O3-LiFeO$_{2}$ (pH: 14) was studied in a Pourbaix diagram (r²SCAN+U, with tabulated energies of ions and oxides), where its Pourbaix decomposition energy at pH 14 and 1.23 V equals 0.12 eV/atom, its atomic fraction lost to dissolution or gas evolution at pH 14 and 1.23 V (excluding O and H) equals 50 % and its volume ratio of oxygen-containing solid products to the parent phase at pH 14 and 1.23 V equals 0.7.